First-principles data

crystal  space group  case  method  remark  result  expt.
MnAuSn  F-43m, no. 216  -  r²SCAN  -  max. atomic moment 4.25 μ_B; saturation magnetisation μ_0M_s 0.77 T; magnitude of the spin polarization at the Fermi level 25 %; min(E_non-FM) − EFM 114 meV per magnetic atom  ordered moment 3.8 μB (for Mn), saturation moment per atom 1.267 μB (saturation magnetisation)
ZnBe2S3  Fdd2, no. 43  -  r2SCAN+rVV10  -  K0 92 GPa  -
La2Pt4Al3 (150)  Cmce, no. 64  -  r²SCAN  -  surface energy per unit area 1.22 J m-2  -
CoIn4  Im-3m, no. 229  -  r2SCAN+rVV10  -  enthalpy of formation 0.01 eV/atom  -
Nb2CuSi2  P4/mbm, no. 127  spin-orbit: if heavy  anisotropic Eliashberg theory in r2SCAN  -  anisotropic Eliashberg Tc with the r2SCAN functional (incl. SOC correction, if any) 12.1 K  -
Cu2Al2Te3S  C2, no. 5  -  r²SCAN  -  shear modulus 29 GPa; E 76 GPa  -
Sc2InO  Cmcm, no. 63  temperature: 300, grain: 20, mass of: In, mass: 37.7  Boltzmann equation in r2SCAN, with In's mass set to 37.7  without scattering by electrons; metallic, and in good metals electrons carry most of the heat; the lattice part leaves out scattering by electrons, so may be too high  κl,avg (300 K, BTE, r2SCAN, mass of one element modified) 16.02 W m-1 K-1; phonon thermal conductivity κph in the highest-κ direction at 300 K, from the Boltzmann equation with r2SCAN and a modified mass for one element 21.12 W m-1 K-1; κ_lat along the lowest-conductivity axis (T = 300 K, BTE, r²SCAN, mass of one atomic species changed) 6.53 W m-1 K-1; lattice thermal conductivity anisotropy κ_max/κ_min at 300 K with one element's mass changed (BTE, r2SCAN) 3.24; κ_lat (avg., isotopically pure, 300 K, r2SCAN-BTE, mass of one element modified) 16.04 W m-1 K-1; lattice thermal conductivity along the a axis at 300 K from the Boltzmann transport equation in r2SCAN with the atomic mass of one element changed 20.42 W m-1 K-1  -
SrUO2(SeO3)2  P-1, no. 2  -  DD-r2SCANH with spin-orbit coupling  -  computed Eg 5.17 eV  -
trigonal V6C5  -  -  r²SCAN  -  shear modulus 186 GPa; E 447 GPa  -
Fe5B2  C2/c  -  r²SCAN  -  K0 199 GPa  -
LaY3Sc4O12  Pm, no. 6  -  r²SCAN  -  r2SCAN-BTE κl ∥ a at 300 K 3.01 W m-1 K-1; lattice thermal cond. κ_latt ∥ b (T = 300 K, r2SCAN, Boltzmann eq.) 2.84 W m-1 K-1; κL along c at 300 K (r2SCAN-BTE) 3.13 W m-1 K-1; phonon mean free path at 50% cumulative lattice thermal conductivity at 300 K (BTE, r2SCAN) 35.1 nm; lattice contribution to the thermal conductivity at 300 K (directional average, single isotope per element, r2SCAN + BTE) 2.99 W m-1 K-1; four-phonon scattering rate of heat-carrying phonons normalized to their total rate at 300 K (Boltzmann equation, r2SCAN functional) 13.1 %  -
Hf2Ti2C3  C2/m, no. 12  -  r²SCAN  -  electrical resistivity due to phonon scattering at 300 K in the direction of highest conductivity, calculated with r²SCAN 13.53 uOhm cm; r2SCAN electrical resistivity anisotropy ratio (max/min) 3.30; r2SCAN electron-phonon resistivity at 77 K in the Ziman approximation 1.57 uOhm cm; r2SCAN relative temperature coefficient of the electron-phonon resistivity, d(ln ρ)/dT, at 300 K 0.478 % per K; Drude relaxation time at 300 K (r2SCAN) 18.5 fs; unscreened plasma frequency ωp from the r²SCAN functional 3.59 eV  -